Calculated properties

Calculations on kyanite (Al2SiO5) in P-1 (temperature: 300) with Boltzmann equation in the hybrid HSE06 yield an average κ_L at room temperature (HSE06, BTE) of 22.05 W/mK, a κ_L along the lowest-κ direction at room temperature (HSE06, BTE) of 20.11 W/mK, a ratio of κ_L along the most conductive direction to that along the least conductive at room temperature (Boltzmann transport, HSE06) of 1.26, a HSE06-BTE average phonon linewidth normalized by frequency at room temperature of 0.80 % and a coherence fraction κ_C/κ_L at room temperature (HSE06, BTE) of 3.92 %. Measurements on Al2SiO5 (P-1) find a thermal conductivity of 14.1 W/(m K) (kyanite, 298 K, mean over directions, natural). With AMSET without the carriers' screening of phonons (r²SCAN's bands fitted to HSE06's, with spin-orbit coupling), we obtain for BiInTe in Pnma (temperature: 600, bands: hse06, carriers: electrons, doping: 19) a relative contribution of polar optical phonons to electron scattering in the pure crystal at 600 K of 87 %, an intrinsic electron–polar-phonon scattering rate at 600 K of 45.5 per ps, an electrical conductivity at an electron concentration of 10¹⁹ cm⁻³ and 600 K (AMSET) of 197 S/cm and a Seebeck coefficient calculated with AMSET at 600 K and an electron concentration of 10¹⁹ cm⁻³ of -254 μV K⁻¹. Calculations on ZnAl in R-3m with r²SCAN yield a ratio of the two largest principal plasma energies (smaller/larger) of 0.91, a solar-weighted absorptance of a planar surface of 13 %, a visible light transmission (VLT) at 10 nm film thickness of 8 %, a quasi-static Q_LSPR (−ε_1/ε_2) at 633 nm of 1.23, a R at 633 nm of 84 % and an absolute reflectance anisotropy between polarizations at 633 nm of 4 points. With r²SCAN, we obtain for Ru4AlSi3 in Im-3m a G of 130 GPa and a Young's modulus E of 336 GPa. Calculations on Li6Mg2CdSi3Te12 in I-4 with r²SCAN yield a ρ_calc of 4.06 g/cm^3, an energy relative to competing phases of 2 meV/atom and an atomization energy per atom of 3.02 eV atom⁻¹. With vdW-DF-cx, we obtain for ThOBr2 in R3m a volume of 25.1 Å^3/atom. With r²SCAN+U, we obtain for Ca8Cr3RhV4O24 in P-1 a G of 102 GPa and a Young's modulus E of 260 GPa. With r²SCAN, we obtain for FeN in P63mc a volume of 11.1 Å^3/atom. In the lab, FeN (F-43m) shows a volume of 9.99 Å³/atom (diffraction). Calculations on ordered Mg0.5Cd0.5 in P-6m2 (NSP calculation) with r²SCAN yield a ρ_calc of 5.31 g/cm^3, an atomization energy per atom of 1.45 eV atom⁻¹ and a total DOS at the Fermi energy of 0.297 per eV per atom. With r²SCAN+rVV10, we obtain for MgBe4TeSe4 in I-4 a ΔH_f of -0.91 eV atom⁻¹. With r²SCAN, we obtain for HfSn3O8(20-1) surface in P2/m an E_surf of 1.24 J/m². With r²SCAN+U, we obtain for HoNbO3 in P21 a G of 71 GPa and a Young's modulus E of 188 GPa. Calculations on Pd3PtI4Br4 in P21 with r²SCAN yield a magnetic moment of 0.00 μ_B/atom. Calculations on GaO in Aea2 with r²SCAN yield a volume of 14.5 Å^3/atom. With HSE06, we obtain for AgPa3N4S2 in R3m (remark: without LO-TO splitting) a top zone-centre optical mode of 725 cm-1. Calculations on Mg2HfZr3N6 in C2/m with r²SCAN yield a volume of 11.5 Å^3/atom. With r²SCAN, we obtain for YGaAlSi(131) surface in Cmcm an E_vac − E_F of 4.04 eV. Calculations on Sc4HfTiN6 in C2 with r²SCAN yield a bulk modulus B of 236 GPa. Calculations on K3InSb2 in Ibam (temperature: 300) with r²SCAN+rVV10 yield a lattice contribution to the c-axis thermal conductivity at room temperature from Boltzmann transport theory at the r2SCAN level of 0.73 W/mK. Calculations on K2SeS4 in Pnma with r²SCAN yield a volume of 29.9 Å^3/atom. With PBE0, we obtain for LaZrTaO6 in P312 a calculated E_gap of 6.71 eV. Calculations on Li3AuZnAlAs3 in C2221 with HSE06 yield a calculated E_gap of 1.06 eV. With r²SCAN, we obtain for Nb3Si2B2 in Immm a calculated E_gap of 0.00 eV. Calculations on Ca3BiTe2 in P-3m1 with r²SCAN+rVV10 yield a transport spin polarisation P_t (negative for minority spin) of 0.00 %, a root mean square Fermi velocity of 4.85 10⁵ m/s, a minimum directional plasma frequency of 0.14 eV, a ρ_0λ of 41.5 10⁻¹⁶ Ω m², a ρλ along the best axis of 27.7 10⁻¹⁶ Ω m² and an ω_p (E ∥ a) of 3.11 eV.